Computed values

crystal & space group & case & method & remark & result & observed \\
\hline
Ru2GeSi & P21/m & - & r2SCAN meta-GGA & - & calculated VBM–CBM gap 0.00 eV & RuSi0.5Ge0.5 (alloy, P213): band gap 0.2 eV (electrical transport) \\
Ir2P & Fm-3m & - & DFT-LDA & - & E_f -0.42 eV atom⁻¹ & - \\
ZrMnSn₂ & Pmm2 & no spin & GGA-PBE & - & atomic volume 20.3 A^3/atom & - \\
In₅GaSe₆ & - & nanosheet, -1.5% biaxial strain in its plane & r2SCAN meta-GGA & - & calculated direct gap E_g,dir 2.269 eV & - \\
thortveitite-type Lu₂Si₂O₇ & - & - & GGA-PBE & - & m_e* 0.46 m0 & - \\
MnZn5O6 & P3m1 & +3% uniaxial strain along [11-20] & GGA-PBE & - & atomic volume 12.7 A^3/atom & - \\
Lu₂YSc₃O₉ & P3m1 & +1.5% biaxial strain in the (0001) plane & r2SCAN meta-GGA & - & lattice constant a 3.556 Å; c-axis length 16.74 Å; theoretical density 6.503 g cm⁻³; average nearest-neighbor distance 2.190 Å; shortest Y nearest-neighbour distance 2.171 Å; longest Y bond length in the first coordination shell 2.171 Å & - \\
HgSiO₃ & R32 & - & SevenNet-l3i5 (machine-learned potential) & - & single-crystal elastic constant C44 29.55 GPa; Poisson's ratio ν_H in the Hill approximation 0.443 & - \\
LiSbO₃ & R3̄ & - & GGA-PBEsol & doubtful & orientationally averaged effective hole mass (harmonic average) 3.300 m0 & - \\
BaAlSi & P-6m2 & - & PET-MAD-S 1.6 (machine-learned potential) & - & E_f -0.48 eV atom⁻¹ & - \\
AgGaSeTe & - & nanosheet & GGA-PBEsol & - & density of states N(E) averaged over approximately E_F ± 0.2 eV 0.640 states/eV per atom & - \\
YGaN₂ & P4̄m2 & on the lattice of InGaN2 & PBE0 & - & calculated VBM–CBM gap 2.47 eV & - \\